According to r²SCAN+rVV10, Ta2YLaO8 (P2, monoclinic) has a calculated minimum direct band gap of 4.616 eV.
According to HSE06@PBE, WHfNa2O6 (C2, monoclinic) has a calculated minimum direct band gap of 5.365 eV.
At the HSE06@PBE level, rosiaite-type PbSb2O6 (at 3 GPa) shows a calculated minimum direct band gap of 3.472 eV.
At the PBEsol level, YLaBr3Cl3 (P-6, hexagonal) shows a calculated minimum direct band gap of 3.355 eV.
At the LDA level, BN (P-6m2, hexagonal) ((0001) biaxial strain, ε = -1%) shows a calculated minimum direct band gap of 4.350 eV. Experiment gives BN (hexagonal (layered), P63/mmc) a smallest direct gap of 6.42 eV (film, 300 K, photocurrent excitation spectroscopy).
According to LDA, Mg4SeTe3 (P3m1) (+0.5% biaxial strain in the (0001) plane) has a calculated minimum direct band gap of 1.659 eV.
According to PBEsol, InP3O9 (Cc) (-1.5% biaxial strain in the (001) plane) has a calculated minimum direct band gap of 4.744 eV.
At the r2SCAN level, HgMg2S2Se (Cm, monoclinic) shows a calculated minimum direct band gap of 2.014 eV.
At the HSE06 level, a nanosheet of WS2 shows a calculated minimum direct band gap of 2.416 eV.
At the HSE06 level, GeSi2O6 (C222) (at 12 GPa) shows a calculated minimum direct band gap of 6.732 eV.
According to HSE06@PBE, SrLi4Se2I2 (P4/mmm, tetragonal) ([001], [100] shear strain component = +4.5%) has a calculated minimum direct band gap of 3.080 eV.
According to HSE06, TiHfSrBaO6 (P4/nmm, tetragonal) ((001) biaxial strain, ε = -1.5%) has a calculated minimum direct band gap of 3.349 eV.
At the mBJ level, Zn4CdS5 (P3m1, trigonal) ((0001) biaxial strain, ε = +2%) shows a calculated minimum direct band gap of 2.962 eV. Experimentally, Zn4CdS5 (alloy, F-43m) has a band gap of 3.25 eV (film, 190 nm, optical absorption).
At the HSE06@PBE level, Y3GeN3O2 (Fmm2, orthorhombic) (under biaxial strain of +1.5% in the (001) plane, other dimensions fixed) shows a calculated minimum direct band gap of 3.747 eV.
According to HSE06, Cd4Te3Se (P-43m, cubic) ((111) biaxial strain, ε = +0.5%) has a calculated minimum direct band gap of 1.002 eV.
At the PBE level, GaCuSeTe (Cc, monoclinic) ((100) biaxial strain, ε = +2%) (remark: doubtful: the gap is so narrow that the bands may be crossed or inverted) shows a calculated minimum direct band gap of 0.136 eV. When GaCuSeTe (I-42d) is measured, the band gap is 1.5 eV (film, optical transmittance and reflectance).